[PET-OMat-S (machine-learned potential)] FeAs (Fm-3m) (remark: not the ground state): structural energy difference relative to the P63/mmc form = 381.7 meV per atom
[DFT-PBEsol] CsCl-type VFe: cell volume per atom = 11.4 Å^3/atom [observed: volume = 12.32 Å³/atom (diffraction)]
[DFT-r2SCAN] monoclinic LiCu2CrF7 (C2/c): magnetic moment = 0.36 μB/atom
[SevenNet-0 (machine-learned potential)] monoclinic Nb3AsP2 (Cm), 25% unlike-species pairs, Cm ordering: cell volume per atom = 16.8 Å^3/atom
[DFT-PBE] monoclinic IrPt7Si8 (Pm), under biaxial strain of +1.5% in the (100) plane: density of states within about 0.4 eV of the Fermi energy = 0.255 states/eV per atom, strain energy per atom = 6.537 meV per atom, average in-plane stress (tensile positive) = 4.464 GPa
[DFT-PBEsol] trigonal LiNbO3, uniaxially strained by -3% along [1-100]: theoretical direct gap E_g,dir = 3.445 eV [observed: unstrained LiNbO3 (R3c): smallest direct gap = 4.12 eV (optical absorption)]
[DFT-PBE] SrMn4Ga12 (Im-3m): formation energy per atom = 0.02 eV/atom
[DFT-r2SCAN] orthorhombic ordered AlP0.4As0.4Sb0.2 (Imm2): electron effective mass m* = 0.36 m_e
[SevenNet-0 (machine-learned potential)] trigonal NiZnInP (P3m1): formation energy per atom = -0.19 eV/atom
[DFT-PBEsol] Ti3Mn (Pm-3m): lowest q = 0 optical phonon frequency ν_opt (minus sign if imaginary) = 119.5 cm^-1
[DFT (LDA)] GaAlSb2 (P3m1), +1.5% uniaxial strain along [1-100]: mean lateral strain ε_lat = -0.353 %
[PET-MAD-S 1.6 (machine-learned potential)] TiGe (P-3m1): cell volume per atom = 20.7 Å^3/atom
[PET-OMat-S (machine-learned potential)] monoclinic FePt3Ni2 (P2/m), under biaxial strain of +1.6% in the (001) plane, other dimensions fixed: strain energy per atom = 4.503 meV per atom, average in-plane stress (tensile positive) = 2.592 GPa
[WC] NbO2 (C2/m), -1.2% biaxial strain in the (100) plane: density of states within about 0.4 eV of the Fermi energy = 0.316 states/eV per atom
[DFT-PBE] SrAl2PbO6 (P4/mmm): density of states within about 0.2 eV of the Fermi energy = 0.534 states/eV per atom
[DFT-PBE] hexagonal Tl3Mg (P6_3/mmc), uniaxially strained by +3% along [11-20]: density of states within about 0.2 eV of the Fermi energy = 0.496 states/eV per atom, strain energy per atom = 0.122 meV per atom, uniaxial stress (tension positive) = -0.034 GPa